Computed values

Task: estimate the DFT (r2SCAN) result for Ba2CaWO6 (I4/m).
Answer: optical dielectric constant calculated with r2SCAN 4.17

Experiment gives CuGa5Se8 (tetragonal ordered vacancy compound, I-42m) an electronic permittivity of 7 (300 K, spectroscopic ellipsometry).
Q: What does DFT (r2SCAN) give for CuGa5Se8 (C2)?
A: The optical dielectric constant calculated with r2SCAN is 8.03.

Q: What does DFT (r2SCAN) give for CdGa4As4Se (R3m)?
A: The optical dielectric constant calculated with r2SCAN is 10.71.

Q: What does DFT (r2SCAN) give for CaAs2O6 (P-31m)?
A: The optical dielectric constant calculated with r2SCAN is 3.35.

Q: What does DFT (r2SCAN) give for ZnRh2O4 spinel?
A: The optical dielectric constant calculated with r2SCAN is 7.17.

Experiment gives MgO (NaCl type, Fm-3m) an electronic permittivity of 2.95 (infrared reflectivity oscillator fit).
Q: What does DFT (r2SCAN) give for CsCl-type MgO?
A: The optical dielectric constant calculated with r2SCAN is 3.40.

Task: estimate the DFT (r2SCAN) result for AgZn3InS5 (C2221).
Answer: optical dielectric constant calculated with r2SCAN 5.91

Task: estimate the DFT (r2SCAN) result for YSc3O6 (P21/m).
Answer: optical dielectric constant calculated with r2SCAN 4.51

Task: estimate the DFT (r2SCAN) result for Ca2HgZn2Se5 (I-4m2).
Answer: optical dielectric constant calculated with r2SCAN 5.75

Task: estimate the DFT (r2SCAN) result for AgHg2InS4 (I-42m).
Answer: optical dielectric constant calculated with r2SCAN 9.04

Task: estimate the DFT (r2SCAN) result for LiAlGeSe4 (I-4).
Answer: optical dielectric constant calculated with r2SCAN 5.81

Q: What does DFT (r2SCAN) give for PbBr4 (P21/c)?
A: The optical dielectric constant calculated with r2SCAN is 4.27.

Q: What does DFT (r2SCAN) give for BaZnGaF7 (P21/c)?
A: The optical dielectric constant calculated with r2SCAN is 2.37.

Task: estimate the DFT (r2SCAN) result for Cd5TeS4 (I-4).
Answer: optical dielectric constant calculated with r2SCAN 5.98

Task: estimate the DFT (r2SCAN) result for Bi2Si3O9 (P63/m).
Answer: optical dielectric constant calculated with r2SCAN 3.37

Task: estimate the DFT (r2SCAN) result for SrSi7P10 (P1).
Answer: optical dielectric constant calculated with r2SCAN 10.16

Q: What does DFT (r2SCAN) give for Ba3CaPb2O8 (Pm)?
A: The optical dielectric constant calculated with r2SCAN is 4.47.

Q: What does DFT (r2SCAN) give for gahnite (ZnAl2O4)?
A: The optical dielectric constant calculated with r2SCAN is 3.22.

Q: What does DFT (r2SCAN) give for Sr2PoTe (P4/nmm)?
A: The optical dielectric constant calculated with r2SCAN is 5.70.

Q: What does DFT (r2SCAN) give for Ca6PbO8 (Fm-3m)?
A: The optical dielectric constant calculated with r2SCAN is 3.55.

Task: estimate the DFT (r2SCAN) result for BaTi6O13 (P-1).
Answer: optical dielectric constant calculated with r2SCAN 5.62

Q: What does DFT (r2SCAN) give for Cd3O2S (Cc)?
A: The optical dielectric constant calculated with r2SCAN is 6.53.

Task: estimate the DFT (r2SCAN) result for SrO2 (I4/mmm).
Answer: optical dielectric constant calculated with r2SCAN 3.10

Q: What does DFT (r2SCAN) give for Mg4CdTe5 (P3m1)?
A: The optical dielectric constant calculated with r2SCAN is 5.37.